DFT results

Q: What does r²SCAN give for reidite (ZrSiO4) (I41/a)?
A: The computed energy gap is 4.74 eV.
In the lab, ZrSiO4 (I41/amd) shows a band gap of 7.1 eV (estimate from synchrotron-excited luminescence spectra).

Task: estimate the PBEsol+U result for the (0 0 1) surface of TaTiO4 (P2/c, monoclinic) (slab thickness = 10.0 Å) (remark: doubtful: it includes the strain energy of another functional's geometry).
Answer: surface energy γ 1.04 J/m^2

Task: estimate the PBEsol+D3(BJ) result for Ga3InP3As (Pm, monoclinic).
Answer: reciprocal of the direction-averaged inverse hole effective mass 0.178 m0

Q: What does BEEF-vdW give for a neutral Al vacancy (site 1 of 5) in Ru2Co2PtAl5 (P4mm) (40-atom cell)?
A: The DOS within ~0.4 eV of EF is 0.538 states/eV per atom and the maximum site-projected spin moment is 0.001 Bohr magnetons.